Computed values

compound	symmetry	functional	result	expt.
BaPtTe	F-43m	PBE	ρ_calc 8.31 g cm⁻³; E_hull (compound itself excluded from the hull) 394 meV atom⁻¹; cohesive energy 4.10 eV/atom; total density of states (TDOS) at E_F 0.02 per eV per atom	-
NaGeB3	Cmcm	r2SCAN	enthalpy of formation -0.13 eV/atom	-
Pb3Cr2(PO4)4	P2_1/c	r2SCAN+U	volume per atom 13.4 Å3/atom	volume = 13.24 Å³/atom (293 K, diffraction)
FeAsO4	Cmmm	r2SCAN+U	total magnetic moment per atom 0.00 Bohr magnetons per atom	-
KNa2BO3	Pmmn	r2SCAN	ρ_calc 2.56 g cm⁻³; E_hull (compound itself excluded from the hull) 42 meV atom⁻¹; cohesive energy 4.64 eV/atom	-
lead(II) zirconate (PbZrO3)	Amm2	r2SCAN	ρ_calc 7.84 g cm⁻³; E_hull (compound itself excluded from the hull) 41 meV atom⁻¹; cohesive energy 6.11 eV/atom	PbZrO3 (Pbam): density = 8.3 g/cm³
Li2Cu4Ge3	P-3m1	a learned potential, on a structure that the potential relaxed and DFT didn't	mean atomic volume of the structure optimised with a machine-learned potential and not with DFT 13.38 Å3/atom; MLIP formation energy (MLIP-relaxed structure, no DFT relaxation) -0.059 eV/atom; MLIP energy above competing phases (MLIP-relaxed structure, no DFT relaxation) 118 meV atom⁻¹	-
Fe(NH3)(NH2)Cl	P1	r2SCAN+rVV10	total magnetic moment per atom 0.00 Bohr magnetons per atom	-
K2NaSb	P6_3/mmc	r2SCAN	total magnetic moment per atom 0.00 Bohr magnetons per atom	-
barium titanium selenide (BaTiSe3)	P6_3mc	HSE06	calculated bandgap 0.08 eV	BaTiSe3 (P31c): band gap = 0.2 eV (lowest absorption edge in polarised infrared transmission)
YGeTe	P4/nmm	PBE	enthalpy of formation -0.92 eV/atom	-
GdSiB	P-6m2	PBE	volume per atom 15.4 Å3/atom	-
plumbous fluoride (PbF2)	P-62m	PBE	enthalpy of formation -2.32 eV/atom	PbF2 (orthorhombic, Pnma): formation enthalpy = -666.5 kJ/mol, or -2.303 eV/atom (298 K)
Rb2LuCl5	Fddd	PBE	total magnetic moment per atom 0.00 Bohr magnetons per atom	-
LaMn6O12	R-3	r2SCAN+U	E(lowest non-FM order) − E(FM) 14 meV per magnetic atom	-
tetragonal Mn2NiGa	I-4m2	r2SCAN+rVV10	total magnetic moment per atom 0.20 Bohr magnetons per atom	-
ordered Mg0.5Cd0.5Se	Pna2_1	HSE06	calculated lowest direct bandgap 2.59 eV	-
GaGeI3Br2	P-1	r2SCAN+D4	calculated bandgap 2.54 eV	-
LaFe4Si3O12	R-3	r2SCAN+U	shear modulus 135.5 GPa; elastic modulus (E) 341 GPa	-
Ca4LaC2	I4/mmm	r2SCAN	total magnetic moment per atom 0.13 Bohr magnetons per atom	-
La2Hf2N7	C2/m	r2SCAN	total magnetic moment per atom 0.00 Bohr magnetons per atom	-
thallium monoiodide (TlI)	I4_1/a	r2SCAN+rVV10	enthalpy of formation -0.69 eV/atom	TlI (Cmcm): formation enthalpy = -29.6 kcal/mol (single crystal, 298 K)
KLa5Bi4Te2	P-3m1	optB86b-vdW	ρ_calc 6.88 g cm⁻³; E_hull (compound itself excluded from the hull) 3 meV atom⁻¹; total density of states (TDOS) at E_F 0.06 per eV per atom	-
LaOS	I4/mmm	PBE	ρ_calc 4.97 g cm⁻³; cohesive energy 6.07 eV/atom	-